DFT results

anatase TiO2 in I41/amd / r2SCAN+D3(BJ)-ATM / average volume per atom 11.3 Å3/atom [experiment: volume = 12.01 Å³/atom (diffraction)]
RuPdAs in P4/nmm / PET-MAD-S 1.6 (machine-learned potential) / average volume per atom 15.8 Å3/atom
Ta5TiN6 in Imm2 / LAK / average volume per atom 11.5 Å3/atom
CrFeCoPb in F-43m / DFT-PBEsol / average volume per atom 13.4 Å3/atom
orthorhombic CsPbBr3 in Pnma, ε_[100] = +1.2%, uniaxial / PET-OMAD-S+D3(BJ) (machine-learned potential) / average volume per atom 34.4 Å3/atom [experiment: unstrained CsPbBr3 (Pnma): volume = 39.83 Å³/atom (diffraction)]
Pb2TiF8 in C2/m / DFT (LDA) / average volume per atom 14.8 Å3/atom
Sr2OsO6 in P-3 / DFT (LDA) / average volume per atom 12.0 Å3/atom
half-Heusler MgAuSn / DFT (LDA) / average volume per atom 21.4 Å3/atom [experiment: volume = 21.95 Å³/atom (diffraction)]
TiAuZn2 in F-43m / LAK / average volume per atom 16.1 Å3/atom
CaZn2P2 in P-3m1, (0001)-plane biaxial strain: +1.5% / PET-OMat-S (machine-learned potential) / average volume per atom 19.8 Å3/atom [experiment: unstrained CaZn2P2 (P-3m1): volume = 19.31 Å³/atom (diffraction)]
Al2C3 in C2/m / DFT-r2SCAN / average volume per atom 9.1 Å3/atom
Ti2TaAl3 in P2/m / MACE-MPA-0 (machine-learned potential) / average volume per atom 16.3 Å3/atom
rock-salt PbTe, ε_[111] = +1.2%, uniaxial / SevenNet-0 (machine-learned potential) / average volume per atom 35.5 Å3/atom [experiment: unstrained PbTe (Fm-3m): volume = 33.36 Å³/atom (120 K, diffraction)]
TiNbCu4 in Immm / DFT-HSE06 / average volume per atom 13.4 Å3/atom
Ni3Ge in P63/mmc, +1.2% uniaxial strain along [1-100] / r2SCAN+rVV10 / average volume per atom 11.0 Å3/atom
AlN in Fm-3m, at 20 gigapascals / AM05 / average volume per atom 7.8 Å3/atom [experiment: AlN (P63mc) at ambient pressure: volume = 10.43 Å³/atom (diffraction)]
Sn2PtSeS5 in Cm / r2SCAN+rVV10 / average volume per atom 22.7 Å3/atom
delafossite CuAlO2 in R-3m / DFT (LDA) / average volume per atom 9.6 Å3/atom [experiment: volume = 10.04 Å³/atom (diffraction)]
CsLaTe2 in R3m, +2.4% uniaxial strain along [11-20] / MACE-MPA-0+D3(BJ) (machine-learned potential) / average volume per atom 43.1 Å3/atom
PtS in P42/mmc, ε_[100] = -1%, uniaxial / WC / average volume per atom 18.3 Å3/atom [experiment: unstrained PtS (P42/mmc): volume = 18.36 Å³/atom (diffraction)]
TiMoNiAl in F-43m / DFT-PBEsol / average volume per atom 13.7 Å3/atom
Mo2Ru3Al2Rh in Amm2 / DFT-HSE06 / average volume per atom 14.0 Å3/atom
tetragonal Fe2B / SevenNet-l3i5 (machine-learned potential) / average volume per atom 9.0 Å3/atom [experiment: volume = 9.24 Å³/atom (diffraction)]
Ca3In3S3ICl2 in Cm / r2SCAN+rVV10 / average volume per atom 29.3 Å3/atom